According to GGA-PBE, cubic ordered Na0.25Li1.75O (space group P-43m) has a formation energy per atom of -1.7 eV/atom. According to GGA-PBEsol, triclinic PtAuSn6Ge2 (space group P1) has a formation energy per atom of -0.2 eV/atom. At the r²SCAN level, SiGeO4 (space group C2221) (remark: doubtful: it includes the strain energy of another functional's geometry) shows a formation energy per atom of -2.4 eV/atom. At the GGA-PBE level, orthorhombic titanium orthosilicate (space group Cmmm) shows a formation energy per atom of -2.8 eV/atom. According to GGA-PBEsol, monoclinic Pt3Se4Te2 (space group C2/m) (remark: doubtful: it includes the strain energy of another functional's geometry) has a formation energy per atom of -0.3 eV/atom. At the GGA-PBEsol level, orthorhombic TiNb2MnP2 (space group Pmn21) shows a formation energy per atom of -1.0 eV/atom. According to GGA-PBE, monoclinic InCu3O2 (space group P2) has a formation energy per atom of -0.4 eV/atom. According to PET-MAD-S 1.6 (machine-learned potential), monoclinic ordered PtGe0.5Si0.5 (space group P21/m) has a formation energy per atom of -0.6 eV/atom. At the r²SCAN+rVV10 level, marcasite-type FeP2 (space group Pnnm) (remark: doubtful: it includes the strain energy of another functional's geometry) shows a formation energy per atom of -0.5 eV/atom. Measurements on FeP2 (Pnnm) find a formation enthalpy of -46 kcal/mol (298 K). At the PBE+D3(BJ) level, CdIn4As4S (space group R3m) (remark: doubtful: it includes the strain energy of another functional's geometry) shows a formation energy per atom of -0.3 eV/atom. At the WC level, rhombohedral In5P2AsSb2 (space group R3m) (remark: doubtful: it includes the strain energy of another functional's geometry) shows a formation energy per atom of -0.1 eV/atom. At the GGA-PBEsol level, tetragonal germania shows a formation energy per atom of -1.8 eV/atom. Experiment gives it a formation enthalpy of -2.0045 eV/atom (crII, 298.15 K). At the DFT-LDA level, a two-dimensional crystal of NbSnPtSe2S4 (remark: doubtful: it includes the strain energy of another functional's geometry) shows a formation energy per atom of -0.5 eV/atom. At the GGA-PBE level, orthorhombic In3SbAs2 (space group Cmc21) (remark: doubtful: it includes the strain energy of another functional's geometry) shows a formation energy per atom of -0.2 eV/atom. According to DFT-LDA, trigonal ScGe2SbTe5 (space group P3m1) has a formation energy per atom of -0.4 eV/atom. At the r²SCAN level, tetragonal ordered AuBr0.5Cl0.5 (space group I41md) shows a formation energy per atom of -0.3 eV/atom. At the MACE-MPA-0 (machine-learned potential) level, Y4Sc2AlInN8 (space group P1) shows a formation energy per atom of -1.4 eV/atom. According to GGA-PBE, rhombohedral ordered SnS1.25Se0.75 (space group R3m) has a formation energy per atom of -0.3 eV/atom. At the PET-MAD-S 1.6+D3(BJ) (machine-learned potential) level, trigonal ordered Ga0.5Al0.5Te (space group P3m1) shows a formation energy per atom of -0.4 eV/atom. At the AM05 level, spinel CdAl2O4 (space group Fd-3m) shows a formation energy per atom of -2.4 eV/atom. Experiment gives it a formation enthalpy of -1917 kJ/mol (298 K, Kubaschewski's thermochemical tables). According to GGA-PBEsol, monoclinic MgSnZn6O8 (space group Cm) has a formation energy per atom of -1.5 eV/atom. According to GGA-PBEsol, orthorhombic Ta2W3Ge2Si8 (space group Fmm2) has a formation energy per atom of -0.4 eV/atom. At the GGA-PBE level, monoclinic YScGaAl3N6 (space group C2) shows a formation energy per atom of -1.1 eV/atom. According to GGA-PBEsol, monoclinic YScN2 (space group C2/m) (remark: doubtful: it includes the strain energy of another functional's geometry) has a formation energy per atom of -2.0 eV/atom.